| crystal | symmetry | case | functional | result | experiment |
|---|---|---|---|---|---|
| lanthanum vanadium trioxide | R3̄c | - | DFT-PBEsol | unit-cell edge length a 5.536 Å; lattice constant c 13.21 Å; density 6.756 g/cm3; mean nearest-neighbor separation 2.060 Å; shortest bond length from V to its first coordination sphere 1.975 Å; longest V bond length in the first coordination shell 1.975 Å | - |
| Pt3NiO4 | R-3 | - | PBE+U | unit-cell edge length a 8.072 Å; lattice constant c 10.05 Å | - |
| La₃FeAl₂O₉ | P4/mmm | - | DFT-PBE | unit-cell edge length a 3.815 Å; lattice constant c 11.52 Å; density 6.637 g/cm3; mean nearest-neighbor separation 2.062 Å; shortest bond length from O to its first coordination sphere 1.895 Å; longest O bond length in the first coordination shell 1.964 Å | - |
| CdB₂HfO₆ | R3̄ | - | DFT-PBEsol | unit-cell edge length a 4.900 Å; lattice constant c 15.59 Å; density 6.279 g/cm3; mean nearest-neighbor separation 1.545 Å; shortest bond length from Cd to its first coordination sphere 2.319 Å; longest Cd bond length in the first coordination shell 2.319 Å | - |
| β-diantimony tritelluride | - | - | PBE+D3(BJ) | unit-cell edge length a 15.16 Å; unit-cell parameter b 4.241 Å; lattice constant c 9.626 Å; density 6.745 g/cm3; mean nearest-neighbor separation 2.895 Å; interaxial angle β in the conventional cell 94.60 ° | Sb2Te3 (R-3m): density = 6.44 g/cm³ (298 K) |
| V₅CoSb₃ | P6₃/mcm | - | DFT-PBE | unit-cell edge length a 7.950 Å; lattice constant c 5.204 Å | - |
| Ga₅AlP₅As | Cm | +1% equibiaxial strain in (001) | DFT (LDA) | unit-cell edge length a 13.08 Å; unit-cell parameter b 3.870 Å; lattice constant c 10.84 Å; density 4.080 g/cm3; mean nearest-neighbor separation 2.307 Å; shortest bond length from Al to its first coordination sphere 2.380 Å | - |
| Fe₃Au₃O₈ | R32 | -2% equibiaxial strain in (0001) | DFT-PBE | unit-cell edge length a 7.669 Å; lattice constant c 10.06 Å; density 8.620 g/cm3; mean nearest-neighbor separation 1.903 Å; shortest bond length from Fe to its first coordination sphere 1.820 Å; longest Fe bond length in the first coordination shell 1.918 Å | - |
| ferroelectric orthorhombic zirconium(IV) oxide | - | - | DFT-PBEsol | unit-cell edge length a 5.257 Å; unit-cell parameter b 5.050 Å; lattice constant c 5.070 Å; density 6.081 g/cm3; mean nearest-neighbor separation 2.066 Å; shortest bond length from O to its first coordination sphere 2.035 Å | a = 5.26, b = 5.068, c = 5.077 Å (diffraction, on the paper's own axes); ZrO2 (α, P21/c): density = 5.68 g/cm³ |
| γ-TaNO | - | +0.8% equibiaxial strain in (001) | DFT (r2SCAN) | unit-cell edge length a 13.19 Å; unit-cell parameter b 3.895 Å; lattice constant c 6.709 Å; density 8.542 g/cm3; mean nearest-neighbor separation 1.953 Å; shortest bond length from O to its first coordination sphere 1.916 Å | TaNO (C2/m): a = 12.931, b = 3.874, c = 6.698 Å (powder X-ray diffraction, on the paper's own axes) |
| Mg₂CdZnO₄ | Pm | +0.8% equibiaxial strain in (001) | DFT-PBE | unit-cell edge length a 5.433 Å; unit-cell parameter b 3.387 Å; lattice constant c 5.844 Å; density 4.484 g/cm3; mean nearest-neighbor separation 2.016 Å; shortest bond length from Zn to its first coordination sphere 1.991 Å | - |
| CrWN₂ | P6̄m2 | -0.5% equibiaxial strain in (0001) | DFT-PBEsol | unit-cell edge length a 2.778 Å; lattice constant c 5.406 Å; density 12.13 g/cm3; mean nearest-neighbor separation 2.083 Å; shortest bond length from Cr to its first coordination sphere 2.069 Å; longest Cr bond length in the first coordination shell 2.069 Å | - |
| Ga₄AlAs₅ | Imm2 | uniaxial strain ∥ [010]: +1.5% | DFT (r2SCAN) | unit-cell edge length a 4.009 Å; unit-cell parameter b 20.33 Å; lattice constant c 5.633 Å; density 4.922 g/cm3; mean nearest-neighbor separation 2.456 Å; shortest bond length from Al to its first coordination sphere 2.452 Å | - |
| Ga₈PAs₆Sb | Pmm2 | -2% equibiaxial strain in (001) | DFT-PBEsol | unit-cell edge length a 7.896 Å; unit-cell parameter b 7.900 Å; lattice constant c 5.771 Å; density 5.351 g/cm3; mean nearest-neighbor separation 2.419 Å; shortest bond length from Ga to its first coordination sphere 2.358 Å | - |
| CuFePCl | Pmm2 | - | PBE+D3(BJ) | unit-cell edge length a 3.438 Å; unit-cell parameter b 3.865 Å; lattice constant c 5.304 Å; density 4.377 g/cm3; mean nearest-neighbor separation 2.295 Å | - |
| Hf₂ZrTiN₄ | Cmmm | under 2 GPa pressure | DFT-PBEsol | unit-cell edge length a 6.265 Å; unit-cell parameter b 8.864 Å; lattice constant c 3.140 Å; density 10.52 g/cm3; mean nearest-neighbor separation 2.191 Å | - |
| Ca3La3Sn2 | Pmmm | -3% biaxial strain in the (001) plane | DFT-PBEsol | unit-cell edge length a 4.759 Å; unit-cell parameter b 4.816 Å; lattice constant c 10.28 Å; density 5.460 g/cm3; mean nearest-neighbor separation 3.386 Å; shortest bond length from La to its first coordination sphere 3.385 Å | - |
| Ba2InSbSe5 | Cmc21 | +2.25% uniaxial strain along [001] | DFT-PBEsol | unit-cell edge length a 4.253 Å; unit-cell parameter b 18.75 Å; lattice constant c 13.29 Å; density 5.677 g/cm3; mean nearest-neighbor separation 2.775 Å; shortest bond length from In to its first coordination sphere 2.558 Å | Ba2InSbSe5 (Cmc21): a = 4.305, b = 18.968, c = 13.034 Å (153 K, X-ray diffraction, on the paper's own axes); unstrained Ba2InSbSe5 (orthorhombic): density = 5.65 g/cm³ (153 K, calculated from X-ray cell) |
| Sm₃Ni₆Ga₂ | Im3̄m | - | DFT-PBE | unit-cell edge length a 8.980 Å | a = 8.978 Å (diffraction) |
| CuCrS2 | R3m | +2% biaxial strain in the (0001) plane | DFT (r2SCAN) | unit-cell edge length a 3.582 Å; lattice constant c 18.12 Å; density 4.445 g/cm3; mean nearest-neighbor separation 2.291 Å; shortest bond length from S to its first coordination sphere 2.190 Å; longest S bond length in the first coordination shell 2.524 Å | unstrained CuCrS2 (R3m): a = 3.48, c = 18.697 Å (synchrotron powder diffraction) |
| WMoC₂ | Pmm2 | uniaxial strain ∥ [010]: +0.8% | DFT (r2SCAN) | unit-cell edge length a 2.829 Å; unit-cell parameter b 2.939 Å; lattice constant c 5.037 Å; density 12.05 g/cm3; mean nearest-neighbor separation 2.197 Å; shortest bond length from W to its first coordination sphere 2.189 Å | - |
| CoNiGeSi | P2₁/m | -2% equibiaxial strain in (010) | DFT-PBEsol | unit-cell edge length a 5.137 Å; unit-cell parameter b 3.320 Å; lattice constant c 5.718 Å; density 7.437 g/cm3; mean nearest-neighbor separation 2.277 Å; shortest bond length from Ni to its first coordination sphere 2.279 Å | - |
| TaWS₂Se₂ | P3m1 | +1.5% equibiaxial strain in (0001) | r²SCAN+rVV10 | unit-cell edge length a 3.361 Å; lattice constant c 12.65 Å; density 7.878 g/cm3; mean nearest-neighbor separation 2.490 Å; shortest bond length from W to its first coordination sphere 2.442 Å; longest W bond length in the first coordination shell 2.552 Å | - |
| TaVMoO₈ | Cm | uniaxial strain ∥ [001]: +1% | DFT (r2SCAN) | unit-cell edge length a 19.81 Å; unit-cell parameter b 3.731 Å; lattice constant c 3.997 Å; density 5.125 g/cm3; mean nearest-neighbor separation 1.777 Å; shortest bond length from V to its first coordination sphere 1.587 Å | - |
| Fe₂CoNi | Imm2 | - | DFT-PBE | unit-cell edge length a 2.470 Å; unit-cell parameter b 8.288 Å; lattice constant c 4.423 Å; density 8.413 g/cm3; mean nearest-neighbor separation 2.470 Å | - |
| Ga₃AlN₄ | Amm2 | uniaxial strain ∥ [010]: +2% | DFT-PBEsol | unit-cell edge length a 3.166 Å; unit-cell parameter b 6.445 Å; lattice constant c 8.817 Å; density 5.393 g/cm3; mean nearest-neighbor separation 1.926 Å; shortest bond length from Al to its first coordination sphere 1.908 Å | - |
| Ti₄NbC₂N₃ | R3m | - | DFT (r2SCAN) | unit-cell edge length a 3.050 Å; lattice constant c 37.36 Å; density 5.801 g/cm3; mean nearest-neighbor separation 2.139 Å | - |
| HfTi₃O₈ | C2/m | - | DFT-PBEsol | unit-cell edge length a 9.269 Å; unit-cell parameter b 6.028 Å; lattice constant c 4.654 Å; density 5.748 g/cm3; mean nearest-neighbor separation 1.958 Å; interaxial angle β in the conventional cell 90.38 ° | - |
| CuAl5S8 | F-43m | - | DFT-PBE | unit-cell edge length a 10.03 Å; density 2.994 g/cm3; mean nearest-neighbor separation 2.324 Å | Cu0.5Al2.5S4 (alloy, spinel, Fd-3m): density = 3.06 g/cm³ (X-ray density) |
| WMo₃N₄ | Imm2 | uniaxial strain ∥ [001]: -2.4% | DFT (LDA) | unit-cell edge length a 2.852 Å; unit-cell parameter b 11.37 Å; lattice constant c 4.793 Å; density 11.28 g/cm3; mean nearest-neighbor separation 2.136 Å; shortest bond length from Mo to its first coordination sphere 2.134 Å | - |
| CdHgBe₂S₄ | P3m1 | uniaxial strain ∥ [0001]: +1.5% | DFT-PBEsol | unit-cell edge length a 3.711 Å; lattice constant c 12.94 Å; density 4.942 g/cm3; mean nearest-neighbor separation 2.240 Å; shortest bond length from Cd to its first coordination sphere 2.470 Å; longest Cd bond length in the first coordination shell 2.494 Å | - |
| In₂WO₆ | P4₂/mnm | - | DFT-PBE | unit-cell edge length a 4.877 Å; lattice constant c 9.648 Å; density 7.373 g/cm3; mean nearest-neighbor separation 1.987 Å; shortest bond length from W to its first coordination sphere 1.933 Å; longest W bond length in the first coordination shell 1.949 Å | - |